When Ba3O9SrTa2 (No. 164) (+1.6% biaxial strain in the (11-20) plane, other dimensions held) is calculated with DFT (PBEsol), the mean nearest-neighbour (NN) spacing is 2.171 angstrom, the minimum distance from Sr to its nearest neighbors is 2.409 angstrom and the largest Sr–ligand distance in the first coordination shell is 2.430 angstrom.
We ran DFT (PBEsol) on AsIn4P2Sb (No. 115) (remark: without LO-TO splitting) and found that its maximum zone-center phonon frequency (no LO-TO splitting) is 302 1/cm.
When HfSi4TiZr2 (No. 6) (-2% uniaxial strain along [001]) is calculated with DFT (PBE), the theoretical energy band gap is 0.00 eV.
We ran MACE-MPA-0 (machine-learned potential) on OPTe2Y2 (No. 164) and found that its elastic modulus C44 is 46.92 GPa, its Poisson's ratio (Hill) is 0.308, its longitudinal wave speed cL in a polycrystal is 4.403 km/s, its aggregate shear-wave velocity VS is 2.321 km/s and its Debye temperature ΘD from the average sound velocity is 277.1 K.
When C2SiZr (No. 160) (+0.8% uniaxial strain along [0001]) is calculated with PET-MAD-S 1.6 (machine-learned potential), the volume is 13.4 Å^3/atom.
We ran DFT (PBE) on Co3Sn2 (R-3m) (+3% biaxial strain in the (0001) plane) and found that its magnetization M is 0.28 μB/atom.
When C8GeSi7 (No. 156) (+1% uniaxial strain along [0001]) is calculated with r2SCAN+rVV10, the volume is 10.6 Å^3/atom.
We ran DFT (PBEsol) on C-type yttrium sesquioxide (at 12 GPa) and found that its volume is 13.7 Å^3/atom. Measurements on Y2O3 (Ia-3) at ambient pressure find a volume of 14.91 Å³/atom (diffraction).
When Ga4SSe3 (No. 156) is calculated with r2SCAN+D3(BJ), the hole conductivity effective mass (directional harmonic mean) is 0.357 m₀.
When Cd4Se3Te (Cm) (+2.25% shear strain between [010] and [100]) is calculated with WC, the electron band mass is 0.05 m₀.
We ran DFT (PBE) on NaNbS2 (No. 194) (-1.5% biaxial strain in the (0001) plane) and found that its lattice constant a is 3.371 angstrom, its unit-cell edge length c is 14.29 angstrom, its density is 4.249 g/cm^3, its mean nearest-neighbour (NN) spacing is 2.573 angstrom, its minimum distance from Na to its nearest neighbors is 2.797 angstrom and its largest Na–ligand distance in the first coordination shell is 2.797 angstrom. As measured, unstrained NaNbS2 (P63/mmc) has a = 3.336, c = 14.52 Å.
When NbSb2Ta5 (No. 115) (-1% biaxial strain in the (001) plane) is calculated with r2SCAN meta-GGA, the density of states within about 0.2 eV of the Fermi energy is 0.324 states/eV per atom, the strain-induced change in total energy is 5.022 meV/atom and the avg. in-plane stress (+ = tension) is -4.420 GPa.
When Cd4SSe2Te (No. 156) (-0.75% biaxial strain in the (0001) plane) is calculated with PET-OMat-S (machine-learned potential), the strain-induced change in total energy is 0.780 meV/atom and the avg. in-plane stress (+ = tension) is -0.568 GPa.
When h-BN (P63/mmc) (-3% uniaxial strain along [1-100]) is calculated with GFN1-xTB (tight binding), the theoretical energy band gap is 3.45 eV. In experiments on unstrained BN (hexagonal, P63/mmc), the band gap is 6.4 eV (approximate).
When AlBiO3 (No. 160) (+2.4% biaxial strain in the (0001) plane, other dimensions held) is calculated with revTPSS, the theoretical energy band gap is 2.40 eV.
We ran PET-MAD-S 1.6+D3(BJ) (machine-learned potential) on defect chalcopyrite CdAl2S4 (I-4) (-1% biaxial strain in the (110) plane) and found that its volume is 22.0 Å^3/atom. Experiment gives unstrained CdAl2S4 (I-4) a volume of 22.82 Å³/atom (diffraction).